DFT (LDA) gives C15 ZrZn2 (Fd-3m, No. 227) (uniaxially strained by -3% along [001]) a cell volume per atom of 15.4 Å^3/atom. When unstrained ZrZn2 (Fd-3m) is measured, the volume is 16.86 Å³/atom (diffraction). WC predicts that rock-salt HfB (Fm-3m) has a cell volume per atom of 13.8 Å^3/atom. DFT (r2SCAN) predicts that PtS (P42/mmc) (+3% uniaxial strain along [001]) has a cell volume per atom of 18.7 Å^3/atom. In experiments on unstrained PtS (P42/mmc), the volume is 18.36 Å³/atom (diffraction). DFT (LDA) gives B2 YTl a cell volume per atom of 25.2 Å^3/atom. Experimentally, YTl (Pm-3m) has a volume of 26.39 Å³/atom (diffraction). DFT-PBEsol predicts that RuIrAgMo (P3m1, No. 156) has a cell volume per atom of 14.8 Å^3/atom. DFT (r2SCAN) gives B2 ruthenium monoaluminide (Pm-3m, No. 221) a cell volume per atom of 13.3 Å^3/atom. When RuAl (Pm-3m) is measured, the volume is 13.39 Å³/atom (diffraction). AM05 gives VCr (Pm-3m, No. 221) a cell volume per atom of 11.9 Å^3/atom. DFT (r2SCAN) predicts that GaAlP2 (P-4m2, No. 115) (under biaxial strain of -1% in the (001) plane) has a cell volume per atom of 20.2 Å^3/atom. PET-OMAD-S (machine-learned potential) predicts that TlBiS2 (thallium bismuth disulfide) (R-3m, No. 166) (at 2 GPa) has a cell volume per atom of 25.0 Å^3/atom. In experiments on TlBiS2 (R-3m) at ambient pressure, the volume is 26.59 Å³/atom (295 K, diffraction). LAK predicts that gallium(III) antimonide-I (under biaxial strain of -0.75% in the (110) plane) has a cell volume per atom of 30.3 Å^3/atom. PET-OMAD-S (machine-learned potential) predicts that B1 hafnium(IV) carbide has a cell volume per atom of 12.2 Å^3/atom. DFT-PBEsol predicts that Hf2TiCN2 (P3m1, No. 156) has a cell volume per atom of 11.0 Å^3/atom. PET-OMAD-S+D3(BJ) (machine-learned potential) gives CdCl2-type cadmium dibromide a cell volume per atom of 26.8 Å^3/atom. PET-OMAD-S (machine-learned potential) gives RbO3Br (R3m, No. 160) (under biaxial strain of +1% in the (0001) plane) a cell volume per atom of 18.0 Å^3/atom. Stillinger-Weber (force field) predicts that HgZnS2 (P3m1) has a cell volume per atom of 22.3 Å^3/atom. DFT (r2SCAN) predicts that rock salt titanium(III) nitride (Fm-3m, No. 225) has a cell volume per atom of 9.5 Å^3/atom. Experimentally, it has a volume of 9.49 Å³/atom (diffraction). DFT-PBEsol gives rock salt lithium fluoride (uniaxially strained by +3% along [001]) a cell volume per atom of 8.1 Å^3/atom. Measurements on unstrained LiF (Fm-3m) find a volume of 8.17 Å³/atom (diffraction). DFT-PBEsol predicts that Ti2TaRu3 (P4/mmm, No. 123) has a cell volume per atom of 14.6 Å^3/atom. revPBE+D3(BJ)+SOC predicts that Li3P (trilithium phosphide) (Fm-3m, No. 225) has a cell volume per atom of 11.2 Å^3/atom. In experiments on Li3P (P63/mmc), the volume is 14.63 Å³/atom (167 K, diffraction). DFT-PBE predicts that Ag2BrCl (P4/mmm) has a cell volume per atom of 23.5 Å^3/atom. DFT-PBEsol gives CaAlSiH (P3m1, No. 156) a cell volume per atom of 16.7 Å^3/atom. Stillinger-Weber (force field) gives zinc-blende CdSe (F-43m) a cell volume per atom of 27.7 Å^3/atom. As measured, CdSe (P63mc) has a volume of 28.05 Å³/atom (diffraction). LAK gives cubic potassium metatantalate a cell volume per atom of 12.9 Å^3/atom. Measurements on it find a volume of 12.69 Å³/atom (298 K, diffraction). DFT-PBEsol predicts that Ge2Si (I41/amd, No. 141) has a cell volume per atom of 21.7 Å^3/atom.